Calculated properties

crystal	symmetry	case	theory	remark	result	experimental value
hexagonal BeCd2STe2	P6_3mc, No. 186	-	PBEsol	-	Voigt–Reuss–Hill shear modulus 18.06 GPa; Young's modulus (Voigt–Reuss–Hill average) 48.44 GPa; C11 71.80 GPa; C12 35.08 GPa; C13 35.20 GPa	-
trigonal CsNaPH	P3m1, No. 156	under 1 GPa pressure	GW (G₀W₀@HSE06)	-	computed minimum vertical band gap 3.082 eV	-
tetragonal Cd5SSe4	I-4m2, No. 119	-	PET-MAD-S 1.6 (machine-learned potential)	-	softest optical mode frequency at q = 0 (negative if unstable) 34.69 cm⁻¹; average κ_L at 300 K 6.932 W/mK; lattice contribution to the thermal conductivity normal to the c axis at 300 K 7.325 W/mK; direction-averaged lattice contribution to the thermal conductivity at 300 K with every element isotopically pure 7.088 W/mK	-
RhIr2Al4	R-3m	on the lattice of RhCo2Al4	r2SCAN	-	electrical resistivity at 300 K 10.2 μΩ cm	-
CaLaPdAu	Amm2	-	r2SCAN	-	mass density 7.862 g/cm3; mean nearest-neighbour distance 3.009 angstrom; a-axis length 4.505 angstrom; b-axis lattice constant 4.014 angstrom; unit-cell parameter c 11.27 angstrom; ⟨d⟩ from the Au site to its 9 NNs 3.082 angstrom	-
tetragonal Hf3NbC4	P4/mmm, No. 123	-	PET-MAD-S 1.6 (machine-learned potential)	-	Voigt–Reuss–Hill shear modulus 176.3 GPa; Young's modulus (Voigt–Reuss–Hill average) 422.4 GPa; C11 465.3 GPa; C12 154.1 GPa; C13 79.61 GPa; C33 537.1 GPa	-
hexagonal cadmium monoxide	P6_3/mmc, No. 194	-	PBEsol	-	electronic DOS in a window of about ±0.4 eV centered on the Fermi energy 0.271 states/eV per atom	-
monoclinic SnTa2O6	C2/c, No. 15	-	PET-OMAD-S (machine-learned potential)	-	softest optical mode frequency at q = 0 (negative if unstable) 61.53 cm⁻¹	-
orthorhombic Ru2Cu2Zn3Cd	Fmmm, No. 69	+2% biaxial strain parallel to (001)	r2SCAN	-	d_max from Zn to its first coordination shell 2.847 angstrom; strain component in the direction normal to (001) -1.825 %	-
wurtzite-stannite MgCu2SiS4	-	-2.4% biaxial strain parallel to (010)	SevenNet-l3i5 (machine-learned potential)	-	strain energy 7.682 meV/atom; mean in-plane stress σ_∥ (positive = tensile) -2.684 GPa	-
Li2TlI3	P-4m2	-	PBEsol	-	formation energy -1.14 eV per atom	-
trigonal BeCd2Se3	P3m1, No. 156	-	PET-OMat-S (machine-learned potential)	-	formation energy -0.57 eV per atom	-
cubic Ag3AsSe4	P-43m, No. 215	-0.8% biaxial strain parallel to (111)	BLYP	-	volume per atom 29.5 A^3/atom	-
rhombohedral NaAg2ScCl6	R-3, No. 148	-	PBEsol	without LO-TO splitting	highest phonon wavenumber at q = 0 (without LO–TO splitting) 281 cm⁻¹	-
hexagonal Lu3Y2GaN6	P-6m2, No. 187	-	r2SCAN	without LO-TO splitting	highest phonon wavenumber at q = 0 (without LO–TO splitting) 759 cm⁻¹	-
orthorhombic BaSi2	Pnma	-	PET-OMat-S+D3(BJ) (machine-learned potential)	-	volume per atom 28.2 A^3/atom	volume = 29.03 Å³/atom (diffraction)
Ag3Bi	Pmmn	-	MACE-MPA-0 (machine-learned potential)	-	compression modulus 61 GPa	-
Heusler HfNi2Al	Fm-3m, No. 225	-	r2SCAN	-	volume per atom 13.8 A^3/atom	-
rhombohedral Cd2Ga2O5	R3m, No. 160	-	PBEsol	-	volume per atom 12.5 A^3/atom	-
hexagonal TiNbC2	P-6m2, No. 187	-	HSE06	-	electronic DOS in a window of about ±0.2 eV centered on the Fermi energy 0.227 states/eV per atom; Fermi-surface average of v_F 7.197 10⁵ m/s	-
rhombohedral NaFeS3	R-3, No. 148	+2% biaxial strain parallel to (0001)	r2SCAN	-	strain component in the direction normal to (0001) -1.980 %	-
monoclinic Ag4In	C2/m, No. 12	-	HSE06	-	computed VBM–CBM gap 0.00 eV	-
orthorhombic calcium magnesium dioxide	Pmmn, No. 59	+2.4% (001) biaxial strain, out-of-plane dimension fixed	DD-RSH-CAM	-	computed minimum vertical band gap 7.127 eV	-
In3Ga	Pm-3m	on the lattice of In3Sn	r2SCAN	doubtful	electronic DOS in a window of about ±0.2 eV centered on the Fermi energy 0.542 states/eV per atom; Fermi-surface average of v_F 10.07 10⁵ m/s	-